compound  symmetry  system  functional  remark  average volume per atom [Å³ per atom]  experimental value
gamma-TeO2  P212121  +0.8% axial strain in the [100] direction  PET-OMAD-S+D3(BJ) (machine-learned potential)  doubtful: it relaxed to a cell whose proportions differ from the given one's by over 8%  13.8  unstrained TeO2 (P212121): volume = 15.23 Å³/atom (diffraction)